* cubic W6GeSi [No. 200]: rev-vdW-DF2 volume per atom 15.1 Å³/atom
* tetragonal Sr2ScLaIr [No. 123]: PET-MAD-S 1.6 (machine-learned potential) volume per atom 37.6 Å³/atom
* L10 iron platinum: MACE-MPA-0 (machine-learned potential) volume per atom 14.1 Å³/atom; vs expt.: volume = 13.70 Å³/atom (diffraction)
* tetragonal InBSb2 [No. 115], under uniaxial strain of +1% in the [100] direction: HSE12s volume per atom 25.6 Å³/atom
* tetragonal TaRhCoZn [No. 119], P = 5 GPa: r2SCAN-L volume per atom 13.5 Å³/atom
* L10 NiFe [P4/mmm], +0.5% biaxial strain in the (110) plane: SevenNet-l3i5 (machine-learned potential) volume per atom 11.3 Å³/atom; vs expt.: unstrained NiFe (P4/mmm): volume = 11.49 Å³/atom (diffraction)
* rhombohedral Ga2Y3N5 [No. 160]: rMS-RPBEl volume per atom 15.8 Å³/atom
* monoclinic MgCd2ZnSe4 [No. 6]: optB88-vdW volume per atom 27.2 Å³/atom
* rhombohedral K2MgC2O6 [No. 166]: HSE volume per atom 12.3 Å³/atom
* orthorhombic GaAlTe3 [No. 36]: rVV10 volume per atom 30.4 Å³/atom
* MgNiO2 [P4/mmm]: HSE volume per atom 9.2 Å³/atom
* HfSnS4 [P-3m1]: PET-OMAD-S+D3(BJ) (machine-learned potential) volume per atom 20.7 Å³/atom
* Mg2BeS3 [Cc]: PET-OMat-S (machine-learned potential) volume per atom 19.8 Å³/atom
* CdF2 [P42/mnm]: r2SCAN+D4 volume per atom 15.2 Å³/atom; vs expt.: CdF2 (Fm-3m): volume = 13.03 Å³/atom (diffraction)
* C14 Laves phase Na2K: DFT-LDA volume per atom 41.9 Å³/atom; vs expt.: volume = 49.76 Å³/atom (diffraction)
* tetragonal ZnPbP2 [No. 122], (001) biaxial strain, ε = +1%: DFT-LDA volume per atom 22.8 Å³/atom
* InGa5BSb7 [R3m]: r2SCAN+SOC volume per atom 28.2 Å³/atom
* monoclinic CoPtSe4 [No. 10], under uniaxial strain of -3% in the [010] direction: rVV10 volume per atom 20.0 Å³/atom
* cubic MgYScIn [No. 216]: r²SCAN volume per atom 24.4 Å³/atom
* Y4BNS2 [P2/m]: PET-OMat-S (machine-learned potential) volume per atom 19.1 Å³/atom
* rhombohedral bismuth iron oxide: TM volume per atom 12.2 Å³/atom; vs expt.: volume = 12.47 Å³/atom (295 K, diffraction)
* tetragonal YSc2Pd3 [No. 123]: r2SCAN+rVV10 volume per atom 18.8 Å³/atom
* rhombohedral Ag5Sn [No. 155]: HSE12 volume per atom 18.6 Å³/atom
* tetragonal ZrTiNi2Ge4 [No. 99], P = 10 GPa: r2SCAN-L volume per atom 14.5 Å³/atom
* orthorhombic Ba2Ir2RhAuB4 [No. 21]: r²SCAN volume per atom 17.8 Å³/atom
* rhombohedral BaClBr [No. 166]: optB88-vdW volume per atom 35.4 Å³/atom
* tetragonal TiGeSi [No. 123]: LAK volume per atom 15.3 Å³/atom
* rhombohedral GeSi3 [No. 160], (0001) biaxial strain, ε = -0.8%: r²SCAN volume per atom 20.4 Å³/atom
* orthorhombic InGa4Sb3P2 [No. 44]: PET-MAD-S 1.6+D3(BJ) (machine-learned potential) volume per atom 25.8 Å³/atom
* orthorhombic MgBe4S2Se3 [No. 44]: r²SCAN volume per atom 17.6 Å³/atom
* SnGe2 [P-3m1]: AM05 volume per atom 27.0 Å³/atom
* trigonal Sr3Ga3Ge2SbO14 [No. 150], (0001) biaxial strain, ε = +3%: GGA-PBEsol volume per atom 14.0 Å³/atom